Simulation summary

AgCa2Cd [#123] | r²SCAN+SOC | volume per atom: 26.4 Å^3/atom
C38-type manganese aluminum germanide, at p = 20 GPa | DFT (LDA) | total magnetic moment per atom: 0.61 μB/atom; vs experiment: MnAlGe (P4/nmm): net moment 0.567 μB/atom (extrapolated to 0 K, by magnetisation measurements, on a single crystal)
Ge2O3 [#148] | mBEEF | electron band mass: 1.31 m_e
Ag3Ba2In [#8] | DFT (r2SCAN) | D(E) averaged from about 0.2 eV below to about 0.2 eV above EF: 0.585 states/eV per atom | orientationally averaged unscreened plasma frequency: 2.163 eV | bulk resistivity × MFP, directional mean: 45.01 10⁻¹⁶ Ω m²
CaO6Sn2Sr [#44] | DFT (PBEsol) | formation energy: -2.31 eV atom⁻¹
GeKP [#186] | hybrid DFT (HSE06) | theoretical smallest direct gap: 1.571 eV
ZrTiVSi6 [Cm] | PET-OMAD-S (machine-learned potential) (remark: doubtful: it relaxed to a cell whose proportions differ from the given one's by over 8%) | formation energy: -0.44 eV atom⁻¹
CsCl-type cobalt monosilicide, sheared by +6.75% between the [001] and [110] axes | DFT (LDA) (remark: without LO-TO splitting) | highest-frequency Γ mode without LO–TO splitting: 367 cm⁻¹; vs experiment: unstrained CoSi (P213): highest zone-centre phonon 420 cm⁻¹ (single crystal, infrared reflectivity)
Br5ClNa2Ru [#107] | hybrid DFT (HSE06) | formation energy: -1.03 eV atom⁻¹
Sn3SiGe4 [Pmm2], at 6 GPa | rMS-RPBEl | D(E) averaged from about 0.2 eV below to about 0.2 eV above EF: 0.039 states/eV per atom
Au4Ni3Pt [#166] | DFT (r2SCAN) | theoretical Eg: 0.00 eV
zinc-blende AlAs [F-43m], -1% biaxial strain in the (111) plane | DFT (PBEsol) | volume per atom: 22.6 Å^3/atom; vs experiment: unstrained AlAs (F-43m): volume 22.67 Å³/atom (diffraction)
MgO4Sn3 [#38] | vdW-DF3-opt2 | electron band mass: 0.33 m_e
kesterite CZGS | hybrid DFT (HSE06) | volume per atom: 18.9 Å^3/atom
Pb5STe4 [#160] | vdW-DF-cx | electron band mass: 0.35 m_e
AsCl5Fr2O [#107] | DFT (PBEsol) (remark: doubtful: two programs disagree under PBEsol) | electron band mass: 0.77 m_e
CdTe [R3m] | PET-OMat-S (machine-learned potential) | volume per atom: 36.4 Å^3/atom; vs experiment: CdTe (F-43m): volume 34.01 Å³/atom (diffraction)
zinc aluminum telluride [#111] | evGW0@PBEsol | theoretical smallest direct gap: 2.387 eV
NO2 [P-1], at 8 GPa | SevenNet-l3i5+D3(BJ) (machine-learned potential) (remark: without LO-TO splitting) | highest-frequency Γ mode without LO–TO splitting: 1893 cm⁻¹; vs experiment: NO2 (Im-3) at ambient pressure: highest zone-centre phonon 1724 cm⁻¹ (Raman)
C2SiTi [#160], at p = 4.5 GPa | hybrid DFT (HSE06) | theoretical smallest direct gap: 2.222 eV
AsBa2O3S3Sc [#42] | vdW-DF2 (remark: doubtful: the cell and its end members may not have kept one structure) | excess enthalpy over a mechanical mixture of Fm-3m Ba2ScAsO6 and Fm-3m Ba2ScAsS6: 186.6 meV per atom
CsZnBiF6 [P312], -0.5% biaxial strain in the (10-10) plane | evGW0@PBEsol | theoretical Eg: 7.76 eV
BeGe2MgP4 [#82] | DFT (PBEsol) (remark: doubtful) | electron band mass: 0.41 m_e
Hg3Mg2Se7Zn2 [#1] | DFT (PBEsol) | formation energy: -0.61 eV atom⁻¹
Mo7Ti [#123], (001) in-plane biaxial strain of -3% | WC | D(E) averaged from about 0.2 eV below to about 0.2 eV above EF: 0.516 states/eV per atom
GeO4Ti [#65] | DFT (LDA) | volume per atom: 9.7 Å^3/atom
Mn2PtSn [#216] | PET-OMat-S (machine-learned potential) (remark: not the ground state) | formation energy: -0.09 eV atom⁻¹
Al6CoPt4Rh [#139] | PET-OMat-S (machine-learned potential) | G_VRH: 47.67 GPa | Hill Young's modulus EH: 129.5 GPa | elastic constant C11: 235.3 GPa | elastic constant C12: 101.3 GPa | elastic constant C13: 138.6 GPa | elastic constant C33: 157.6 GPa
AsBaMgPSr [#36] | r²SCAN+D3(BJ) | formation energy: -1.24 eV atom⁻¹
BaCdOSe [#186], (0001) in-plane biaxial strain of +1.5% | r²SCAN+D4 | frequency of the lowest Γ-point optical mode (negative values denote imaginary frequencies): 43.49 cm⁻¹ | one-third of the trace of the high-frequency dielectric tensor: 4.984 | long-wavelength index of refraction (isotropic average): 2.232 | Δn (ne − no): -0.231
MgHgZnS3 [P3m1] | PET-OMAD-S+D3(BJ) (machine-learned potential) | G_VRH: 19.13 GPa | Hill Young's modulus EH: 52.37 GPa | elastic constant C11: 96.09 GPa | elastic constant C12: 53.19 GPa | elastic constant C13: 47.88 GPa | elastic constant C33: 110.3 GPa
As2CaMn2 [#164] | DFT (r2SCAN) (remark: not the ground state; without LO-TO splitting) | highest-frequency Γ mode without LO–TO splitting: 209 cm⁻¹